Simulation summary

With HSE06@PBE, we obtain for Ga2AlN3 (P3m1) (+1.5% biaxial strain in the (0001) plane) a calculated smallest direct gap of 3.584 eV. Experiment gives Ga2AlN3 (alloy, P63mc) a band gap of 4.09 eV (film, photoluminescence peak). Calculations on Cd2Hg2ZnSe5 (Imm2) (fixed Cd2Hg2ZnS5 cell) with LDA yield a calculated smallest direct gap of 0.282 eV. With PBE, we obtain for ScGaAl2N4 (Pm) a calculated smallest direct gap of 3.444 eV. With HSE06@PBE, we obtain for BaSrZr2O6 (R3m) a calculated smallest direct gap of 5.197 eV. Calculations on CsYHgSe3 (Cmcm) with TASK yield a calculated smallest direct gap of 2.564 eV. In experiments on it, the optical gap is 2.54 eV (orthorhombic, single crystal, (001) face). Calculations on CdHgSSe (P3m1) (-2% biaxial strain in the (0001) plane) with B3LYP yield a calculated smallest direct gap of 1.010 eV. With r2SCANh, we obtain for Zn2SbI (P3m1) (fixed Zn2AsI cell) a calculated smallest direct gap of 0.200 eV. Calculations on cubic lead titanate (Pm-3m) with LDA yield a calculated smallest direct gap of 1.575 eV. With HSE06@PBE, we obtain for ordered ZnSe0.5Te0.5 (P3m1) (at a pressure of 6 GPa) a calculated smallest direct gap of 1.557 eV. Measurements on ZnSe0.5Te0.5 (alloy, F-43m) at ambient pressure find a band gap of 2.3 eV. With RPBE, we obtain for In2GeHfO7 (Cm) a calculated smallest direct gap of 2.753 eV. Calculations on SiO2 (P6222) (+1.2% biaxial strain in the (0001) plane) with PBEsol yield a calculated smallest direct gap of 5.765 eV. Experiment gives unstrained SiO2 (P42/mnm) an optical gap of 8.75 eV (single crystal, 290 K, optical absorption threshold). With HSE06, we obtain for a nanosheet of MoSTe a calculated smallest direct gap of 1.884 eV.